DFT-HSE06 gives hexagonal LiHf₄InC₂ in P6̄m2, hexagonal (remark: doubtful: it includes the strain energy of another functional's geometry) an enthalpy of formation of -0.61 eV per atom.
DFT-HSE06 predicts that In2AlAs2Sb in P3m1 (on the lattice of In2AlP2Sb) has a calculated energy band gap of 0.37 eV.
TASK gives rhombohedral AcRhH₆ in R3̄m, rhombohedral (-2% biaxial strain in the (0001) plane) a calculated Eg^dir of 3.300 eV.
DFT-PBEsol predicts that Ti2Ni2Ga in Cmmm has a V/N of 13.5 Å^3/atom.
DFT-r2SCAN gives hexagonal NbS in P6̄m2, hexagonal a V/N of 15.6 Å^3/atom. Measurements on it find a volume of 15.55 Å³/atom (diffraction).
DFT-PBEsol gives MgPb2Se3 in P-3m1 (remark: doubtful: the gap is so narrow that the bands may be inverted) an electron effective mass m* of 0.22 m₀.
GAM gives orthorhombic Ag₂GeTe₂S in Cmc2₁, orthorhombic (at 3 GPa) a V/N of 28.7 Å^3/atom.
DFT-HSE06 predicts that wolframite-type NiMoO₄ (+1.2% uniaxial strain along [100]) (remark: not the ground state) has a magnetic moment per atom of 0.33 μB/atom.
DFT-r2SCAN gives tetragonal YAsO₂F₂ in P4̄m2, tetragonal a ρ_calc of 5.099 g/cm^3, an average nearest-neighbor distance of 2.167 Å, an a of 3.758 Å, a unit cell dimension c of 5.391 Å and a mean As-site bond distance (CN = 8) of 2.323 Å.
r2SCAN+D3(BJ)-ATM predicts that trigonal SrTlO₆I in P312, trigonal (remark: doubtful) has a mh* (harmonic average over directions) of 5.643 m₀.
DFT-HSE06 predicts that monoclinic MgPb₂SnSeS₃ in Pm, monoclinic has a calculated energy band gap of 0.53 eV.
DFT-HSE06 gives hexagonal MnGa₂Sn₆ in P6̄2m, hexagonal (remark: not the ground state) an enthalpy of formation of 0.14 eV per atom.
DFT-HSE06 gives tetragonal Sr₂PtAu in P4/mmm, tetragonal a frequency of the lowest Γ-point optical mode (negative values denote imaginary frequencies) of 55.48 cm⁻¹.
DFT-PBEsol predicts that palmierite-type Sr₃V₂O₈ has a calculated Eg^dir of 3.818 eV. Measurements on Sr3V2O8 (R-3m) find a band gap of 3.45 eV (powder, 295 K, UV-visible diffuse reflectance).
DFT-PBEsol gives RhPSe in P213 (at 10 GPa) a V/N of 15.3 Å^3/atom.
r2SCAN+D3(BJ) gives trigonal ZnAl₂SnO₆ in P3̄m1, trigonal (+2.4% biaxial strain in the (0001) plane) a strain energy Es of 12.66 meV per atom and a half-trace of the in-plane stress tensor (compression negative) of 7.054 GPa.
DFT-PBEsol predicts that tetragonal GaAl₄As₄Sb in I4̄m2, tetragonal has an isotropic aggregate VS of 2.994 km/s and a ΘD (elastic) of 343.3 K.
DFT-HSE06 gives tetragonal Ba₂Hg in I4/mmm, tetragonal an enthalpy of formation of -0.41 eV per atom.
BEEF-vdW gives luzonite Cu₃AsS₄ (+1% uniaxial strain along [100]) a DOS near EF (about ±0.2 eV) of 0.114 states/eV per atom.
DFT (LDA) predicts that tetragonal Ga₄NAs₂Sb in I4̄2m, tetragonal (at 0.5 GPa) has a frequency of the lowest Γ-point optical mode (negative values denote imaginary frequencies) of 78.28 cm⁻¹.
PBEsol+SOC predicts that tetragonal Li₂BeSnS₄ in I4̄, tetragonal has a calculated Eg^dir of 2.482 eV.
PBEsol+D3(BJ) gives rhombohedral NaLi₂BiBr₆ in R3̄, rhombohedral a calculated energy band gap of 3.31 eV.
PBEsol+D3 predicts that In3Al3P5As in Cm has a calculated energy band gap of 1.46 eV.
GFN1-xTB (tight binding) predicts that tetragonal Al₆P₅As in P4̄m2, tetragonal (+1.6% uniaxial strain along [001]) has a V/N of 21.6 Å^3/atom.
r2SCAN+D3(BJ)-ATM predicts that tetragonal AuAg₃ in I4/mmm, tetragonal (-1% biaxial strain in the (001) plane) has a DOS near EF (about ±0.2 eV) of 0.248 states/eV per atom, an avg. Fermi velocity vF of 13.49 10⁵ m/s, a strain energy Es of 1.237 meV per atom and a half-trace of the in-plane stress tensor (compression negative) of -1.118 GPa.
PET-OMat-S (machine-learned potential) gives rhombohedral InGa₅AlAs₇ in R3m, rhombohedral a V/N of 24.6 Å^3/atom.
DFT-PBEsol predicts that orthorhombic Cr₃WSi₈ in C222, orthorhombic has a V/N of 12.1 Å^3/atom.
PET-OMat-S (machine-learned potential) predicts that Fe2CoMn3 in P2/m (remark: not the ground state; without LO-TO splitting) has a highest phonon wavenumber at q = 0 (without LO–TO splitting) of 259 cm⁻¹.
PET-OMAD-S (machine-learned potential) predicts that orthorhombic SnHf₂SiO₈ in Immm, orthorhombic has an incompressibility of 218 GPa.
DFT-PBEsol gives Ca4AsP11 in P1 (-1% biaxial strain in the (100) plane) a strain energy Es of 0.935 meV per atom and a half-trace of the in-plane stress tensor (compression negative) of -0.736 GPa.
DFT-PBEsol predicts that tetragonal HfZr₃Cu₂ in P4mm, tetragonal has a DOS near EF (about ±0.2 eV) of 0.584 states/eV per atom, a VRH shear modulus G of 51.39 GPa, a Young's modulus (Voigt–Reuss–Hill average) of 135.2 GPa, a single-crystal elastic constant C11 of 194.0 GPa, a single-crystal elastic constant C12 of 72.67 GPa and a single-crystal elastic constant C13 of 100.4 GPa.
PET-OMAD-S+D3(BJ) (machine-learned potential) predicts that trigonal Sn₂PtS₃Se₃ in P3m1, trigonal (at 2 GPa) (remark: doubtful: it relaxed to a cell whose proportions differ from the given one's by over 8%; without LO-TO splitting) has a highest phonon wavenumber at q = 0 (without LO–TO splitting) of 324 cm⁻¹.